DFT-HSE06 run on LiPdH (P4/mmm, #123) finished: computed band gap = 0.00 eV
DFT-PBEsol run on Cr₃Mn₄(1 0 1) (I4/mmm, #139), 8.2 Å thick finished: computed band gap = 0.00 eV
PBE0@PBE run on Ba₂TlPCl₂(11-20) (P-6m2, #187), 4.4 Å thick finished: computed band gap = 1.83 eV
evGW0@r2SCAN run on MgMnTeSe (Pmm2, #25) finished: computed band gap = 2.29 eV
HISS run on BaSrCa₂Sb₂O (I4mm, #107) finished: computed band gap = 1.49 eV
DFT-HSE06 run on Mg3RhPt2In3 (P-62m), (10-10) surface, 6.7 Å film finished: computed band gap = 0.00 eV
DFT-HSE06 run on Hf2Zr2Nb3N7 (C2/m), (001) surface, 14.0 Å film finished: computed band gap = 0.00 eV
DFT-r2SCAN run on PtV₂S₆ (C2/m, #12), 2D sheet, 1-layer finished: computed band gap = 0.00 eV
PBE0@PBE run on beta-cristobalite-type germanium oxide (I-42d, #122) finished: computed band gap = 6.49 eV [lab value: GeO2 (rutile, P42/mnm): band gap 4.68 eV]
DFT-PBEsol run on Fe4Pt3CuNi (Cm) finished: computed band gap = 0.00 eV
rMS-RPBEl run on Pt₇Sn₃(1 1 0) (C2/m, #12), 7.6 Å thick finished: computed band gap = 0.00 eV
DFT-PBEsol run on TiNb₂Sn(1 1 0) (F-43m, #216), 9.3 Å thick finished: computed band gap = 0.00 eV
DFT (LDA) run on Rh₃Cu₄(1 1 0) (I4/mmm, #139), 9.4 Å thick finished: computed band gap = 0.00 eV
r2SCAN+rVV10 run on Y₂AuSi₂(1 0 0) (P4/mbm, #127), 6.8 Å thick finished: computed band gap = 0.00 eV
vdW-DF2 run on La2PtSe (P63/mmc), (11-20) surface, 8.2 Å film finished: computed band gap = 0.00 eV
HSE12s run on SrNiGa₃(1 0 0) (I4mm, #107), 6.4 Å thick finished: computed band gap = 0.00 eV
DFT-r2SCAN run on WRh2Co (Ama2) finished: computed band gap = 0.00 eV
HSEsol+SOC run on strontium metatantalate(10-11) (P-31m, #162), 10.4 Å thick finished: computed band gap = 5.92 eV [lab value: bulk SrTa2O6 (Pnma): band gap 4.4 eV (powder, diffuse-reflection absorption spectroscopy)]
optB88-vdW run on Sc₃AsTe₂ (C2/c, #15) finished: computed band gap = 0.00 eV
DFT-HSE06 run on Rb₂Ni₃S₄(1 1 0) (Fmmm, #69), 5.0 Å thick finished: computed band gap = 0.77 eV
DD-r2SCANH run on BaZrO3 (I4/mcm) finished: computed band gap = 5.46 eV [lab value: BaZrO3 (cubic perovskite, Pm-3m): band gap 4.74 eV (UV-visible transmittance)]
DFT-HSE06 run on ZrSi2O6 (C2/c) finished: computed band gap = 6.86 eV
DFT-r2SCAN run on CaIr2Zn4 (I4/mmm), (101) surface, 8.2 Å film finished: computed band gap = 0.00 eV
HISS run on CaPtP (P-6m2), (11-20) surface, 10.0 Å film finished: computed band gap = 0.00 eV
DFT-HSE06 run on K2Cd3SnP4 (Cm), (010) surface, 8.6 Å film finished: computed band gap = 1.15 eV
HSE06+D3(BJ) run on Hf₄Ta₄TeSe₃ (I4mm, #107) finished: computed band gap = 0.00 eV
DFT-HSE06 run on SrCo₂GeN(1 0 0) (Cmcm, #63), 5.8 Å thick finished: computed band gap = 0.00 eV
DFT-HSE06 run on CdHgZn3Te5 (R3m), (11-20) surface, 6.6 Å film finished: computed band gap = 2.16 eV
DFT-PBEsol run on AgBr₃(11-20) (R-3m, #166), 8.4 Å thick finished: computed band gap = 0.90 eV
rSCAN run on wurtzite aluminium arsenide(11-20), 10.0 Å thick finished: computed band gap = 1.96 eV [lab value: bulk AlAs (cubic, F-43m): band gap 2.16 eV (indirect)]
optPBE-vdW run on K₃Ba₆Bi₂SbO₃ (C2/m, #12) finished: computed band gap = 0.30 eV
rSCAN run on MgZnSiGeO₆ (Cm, #8) finished: computed band gap = 3.65 eV